DFT results

1. scheelite-type yttrium orthovanadate (I4$_1$/a, No. 88), +2.4% (100) biaxial strain: hybrid DFT (HSE06) lattice constant c 11.47 Å, density 4.681 g/cm³, mean distance to the nearest neighbour 1.821 Å, shortest distance from Y to its first shell of neighbours 2.352 Å, longest distance from Y to its first shell of neighbours 2.456 Å, strain normal to the (100) plane -2.217 % [experiment: unstrained YVO4 (I41/a): a = 5.04, c = 11.24 Å (powder, X-ray diffraction); unstrained YVO4 (zircon, I41/amd): density = 4.23 g/cm³ (single crystal)]
2. PtP (R-3m, No. 166), -1.5% (0001) biaxial strain: DFT (PBEsol) density of states within about 0.2 eV of the Fermi level 0.587 states/eV per atom, mean Fermi velocity 5.555 10⁵ m/s, energy relative to the unstrained cell 4.921 meV/atom, mean in-plane stress, positive in tension -2.984 GPa
3. Cs2Rb2KCuBi2 (R-3m): MACE-MPA-0 (machine-learned potential) formation energy -0.27 eV/atom
4. TbInS$_2$ (R-3m, No. 166): hybrid DFT (HSE06) magnetic moment 1.50 μB/atom
5. C$_4$Br$_6$ (R-3m, No. 166), 4.5 GPa: r²SCANh theoretical band gap 3.04 eV
6. Pb3SnS4 (C2/c), -1.5% uniaxial strain along [001]: PET-OMat-S (machine-learned potential) volume 26.4 Å³/atom
7. SrPdPb$_3$ (I4mm, No. 107): HSE12 elastic constant C44 9.36 GPa, Poisson's ratio (Hill average) 0.406
8. AgNi2IO6 (R3): DFT (PBEsol) (remark: not the ground state; doubtful: the run may have ended in a false, metastable or unconverged electronic or spin state) volume 11.4 Å³/atom
9. BaGeTeO$_6$ (P-6c2, No. 188): SevenNet-l3i5 (machine-learned potential) elastic constant C44 29.61 GPa, Poisson's ratio (Hill average) 0.299, longitudinal speed of sound in a polycrystal 5.265 km/s, transverse speed of sound in a polycrystal 2.818 km/s, elastic Debye temperature 378.0 K
10. AgCuHgSiS$_4$ (I-4, No. 82): r²SCAN50 theoretical band gap 4.19 eV
11. RhZn$_7$ (Fm-3m, No. 225), same cell size and shape as RhPd$_7$: DFT (PBEsol) bulk modulus 91 GPa
12. IrRh$_6$In (P4/mmm, No. 123), +1.5% [001] uniaxial strain: DFT (r2SCAN) mean transverse strain -0.451 %